Computed values

As measured, NaHg2 (P6/mmm) has a formation enthalpy of -75 kJ/mol (at room temperature). When NaHg₂ (space group P6/mmm, no. 191) is calculated with DFT (PBEsol) (remark: doubtful: it includes the strain energy of another functional's geometry), the heat of formation is -0.25 eV/atom.

When Nb₃W₃C₅ (space group Cm, no. 8) is calculated with DFT (PBEsol), the heat of formation is -0.31 eV/atom.

We ran PBE+D3(BJ) on a sheet of WMoTe4 (space group Cm) (1 layer) and found that its heat of formation is -0.03 eV/atom.

When Ga₄AlAs₄Sb (space group Cm, no. 8) is calculated with DFT (PBEsol), the heat of formation is -0.28 eV/atom.

We ran PET-MAD-S 1.6+D3(BJ) (machine-learned potential) on Hg₄Te₃Se (space group P4̄3m, no. 215) and found that its heat of formation is -0.20 eV/atom.

We ran WC on HfZrGe₂S₂ (space group P4mm, no. 99) (remark: doubtful: it includes the strain energy of another functional's geometry) and found that its heat of formation is -1.30 eV/atom.

Experiment gives NiAl (Pm-3m) a formation enthalpy of -118.5 kJ/mol (β). We ran DFT (PBEsol) on B2 NiAl (space group Pm-3m) and found that its heat of formation is -0.69 eV/atom.

We ran DFT (PBE) on W₂MoO₉ (space group Cmmm, no. 65) and found that its heat of formation is -2.06 eV/atom.

We ran PET-OMat-S (machine-learned potential) on Mn2RuGe (space group Ama2) and found that its heat of formation is -0.14 eV/atom.

We ran DFT (PBEsol) on Ba₆SnSiO₁₀ (space group I4̄2m, no. 121) and found that its heat of formation is -2.66 eV/atom.

When Li2Nb2N3F3 (space group C2) is calculated with DFT (r2SCAN), the heat of formation is -2.03 eV/atom.

When TaW (space group Cmmm, no. 65) is calculated with DFT (PBEsol), the heat of formation is -0.06 eV/atom.

When InGa2AlSb3As (space group Cm) is calculated with DFT (PBEsol) (remark: doubtful: it includes the strain energy of another functional's geometry), the heat of formation is -0.11 eV/atom.

We ran DFT (PBEsol) on ZrGeSi4O12 (space group C222) and found that its heat of formation is -2.68 eV/atom.

When RhGe (Pnma) is measured, the formation enthalpy is -110 kJ/mol (by direct synthesis calorimetry). We ran DFT (PBE) on orthorhombic rhodium germanide and found that its heat of formation is -0.54 eV/atom.

We ran DFT (PBEsol) on an atomically thin sheet of MoSeTe and found that its heat of formation is -0.47 eV/atom.

We ran DFT (PBE) on TiRu₂IrO₈ (space group P2/m, no. 10) and found that its heat of formation is -1.45 eV/atom.

We ran PET-MAD-S 1.6 (machine-learned potential) on Cd₃STe₂ (space group I4̄m2, no. 119) and found that its heat of formation is -0.63 eV/atom.

When RuNiSi₂ (space group Pmn2₁, no. 31) is calculated with DFT (PBE), the heat of formation is -0.59 eV/atom.

When Ba₂CaPbNb₄O₁₂ (space group I4/mmm, no. 139) is calculated with revTPSS (remark: doubtful: it includes the strain energy of another functional's geometry), the heat of formation is -2.52 eV/atom.

When Sc₂CO (space group P6̄m2, no. 187) is calculated with DFT (PBE) (remark: doubtful: it includes the strain energy of another functional's geometry), the heat of formation is -1.80 eV/atom.

When Ga₄Te₂SeS (space group Pm, no. 6) is calculated with PET-OMAD-S+D3(BJ) (machine-learned potential), the heat of formation is -0.41 eV/atom.

We ran PET-OMat-S (machine-learned potential) on TiMoCo₂Si₂ (space group Pmc2₁, no. 26) and found that its heat of formation is -0.69 eV/atom.

When TiWSi4 (space group F222) is calculated with DFT (PBEsol), the heat of formation is -0.54 eV/atom.